DFT results

| Crystal | Space group | System | Functional | Computed band gap [eV] | experimental value |
|---|---|---|---|---|---|
| ordered Mg₀.₂₅Zn₀.₇₅Se | P3m1 | - | AM05 | 1.45 | - |
| ordered Cd₀.₅Zn₀.₅Te | P3m1 | under biaxial strain of -2.4% in the (0001) plane | HSE06 | 1.45 | - |
| Cd₂Bi₂Te₅ | P3̄m1 | uniaxially strained by +1.5% along [11̄00] | LDA (VWN) | 0.00 | - |
| HfZrN2Br2 | - | sheet | LDA | 1.76 | - |
| GaBN2 | R3m | - | GW (G₀W₀@PBE) | 4.10 | - |
| Fe₂RhCo | P4/mmm | shear strain of +1.12% between the [100] and [001] directions | PBEsol | 0.00 | - |
| wurtzite GaP | - | - | PBE0@PBE | 2.70 | GaP (P63mc): band gap = 2.19 eV (nanostructure, film, 10 K, photoluminescence excitation) |
| SrAl₂HfO₆ | Imm2 | - | HSEsol | 5.51 | - |
| W2S3Se | P3m1 | at 1.5 GPa | PBEsol0 | 1.84 | - |
| C15 ThRu₂ | - | - | AM05 | 0.00 | band gap = 0 eV (a metal, no gap) |
| ZnIn₆GeN₈ | P3m1 | - | HSE06 | 0.58 | - |
| Ta₂Mo₂TiC₅ | I4/mmm | - | AM05 | 0.00 | - |
| AuCuSn₂ | P3̄m1 | uniaxially strained by +1.2% along [0001] | PBEsol+SOC | 0.00 | - |
| 3R-WS2 | R3m | -2% biaxial strain in the (10-10) plane | HSE06@PBE | 1.25 | unstrained WS2 (3R, R3m): optical gap = 2.07 eV |
| LiNbO₃ | Pm3̄m | - | GW (G₀W₀@PBE) | 2.65 | LiNbO3 (R3c): band gap = 3.76 eV (powder, diffuse reflectance) |
| Ce₃ZrO₈ | P4/mmm | input structure in space group P4/mmm | HSE06 | 3.60 | - |